Calculated properties

[r2SCAN meta-GGA] AlTaO4 (space group Pbcn): bulk modulus = 262 GPa
[r2SCAN meta-GGA] La2Ni5C3 (space group P4/mbm): bulk modulus = 151 GPa
[r2SCAN meta-GGA] MgNi3Si2 (space group P63/mmc): bulk modulus = 136 GPa
[r2SCAN meta-GGA] WB4 (space group P63/mmc): bulk modulus = 305 GPa [experiment: WB4 (hexagonal hP10, P63/mmc): bulk modulus = 262.5 GPa (single crystal, 295 K, single-crystal X-ray diffraction under pressure to 54 GPa)]